Simulation summary

chalcopyrite CuInSe₂ in I-42d, No. 122
functional: r²SCAN
c44: 33.35 GPa
ν_VRH: 0.331
polycrystalline longitudinal elastic wave velocity vl: 4.038 km/s
transverse wave speed cT in a polycrystalline solid: 2.029 km/s
ΘD (elastic): 233.1 K
experimental value: Poisson's ratio = 0.35 (polycrystal, 295 K, from pulse-echo speeds of sound), longitudinal speed of sound = 3.77 km/s (diamond-like, literature experiment), transverse speed of sound = 2.1 km/s (diamond-like, literature experiment), Debye temperature = 218 K (chalcopyrite)